At the DFT-r2SCAN level, TlPo2O6 (#71) shows an energy of formation of -0.79 eV per atom. At the DFT-r2SCAN level, Cs2SiSe4 (#12) shows an energy of formation of -1.04 eV per atom. At the DFT-r2SCAN level, LaPtBN (#129) shows an energy of formation of -1.25 eV per atom. At the DFT-r2SCAN level, Si2BON3 (R32) shows an energy of formation of -1.66 eV per atom. According to r2SCANh, RbLiLu2O4 (#166) has an energy of formation of -3.02 eV per atom. As measured, CrCl3 (phase not stated) has a formation enthalpy of -556.5 kJ/mol (298 K). At the r2SCAN+rVV10 level, CrCl3 (R-3c) shows an energy of formation of -1.48 eV per atom. According to DFT-r2SCAN, LiSrVO4 (#33) has an energy of formation of -2.89 eV per atom. Measurements on LiNiO2 (R-3m) find a formation enthalpy of -593.2 kJ/mol (powder, 298 K, high-temperature oxide melt drop solution calorimetry). At the r2SCAN+rVV10 level, LiNiO2 (C2/m) shows an energy of formation of -1.58 eV per atom.